Calculated properties

Q: What does hybrid DFT (HSE06) give for Mn₅Ge [P3̄m1]?
A: The lowest Γ-point phonon frequency excluding acoustic modes (imaginary reported as negative) is 61.47 cm-1.

In experiments on Li3PO4 (Pnma), the optical gap is 8.16 eV (single crystal, 293 K, optical absorption edge at K = 100 cm-1).
Task: estimate the DSH result for lithium phosphate [I4̄2m].
Answer: calculated E_g^dir 11.30 eV

Q: What does DFT-PBEsol give for Co₄AsP₃SeS₃ [R3] (remark: doubtful)?
A: The conduction-band effective mass is 2.74 m0.

Task: estimate the DFT (r2SCAN) result for Ti₃Mo₂Pt [P4/mmm] (at 4 GPa).
Answer: relative volume variation -1.987 %

Q: What does DFT (r2SCAN) give for TiTaW₂ [F4̄3m]?
A: The bulk resistivity at room temperature is 12 μΩ·cm.

Task: estimate the PBEsol+DMFT result for NbAg₂ [P6/mmm].
Answer: largest paramagnetic-state d-shell local moment at long times 0.096 μ_B, largest unscreened (instantaneous) d-shell local moment 1.801 μ_B and m*/m_band 1.151

Q: What does DFT-PBEsol give for Ge3As4 [Fd-3m]?
A: The ΔH_f is 0.2 eV atom⁻¹.

Task: estimate the ωB97X result for KRb3Pt2H4 [P-4m2] (-2.4% uniaxial strain along [100]).
Answer: calculated E_g^dir 6.861 eV